How well do first-principles methods describe C8H7IO2Ru (P-1)?

Volume. Calculations give 12.57 Å³/atom with r2SCAN+D3(BJ), 12.49 Å³/atom with rVV10 and 12.32 Å³/atom with r2SCAN+rVV10. Experiment gives 13.41 Å³/atom (298 K, diffraction) and 12.93 Å³/atom (150 K, diffraction).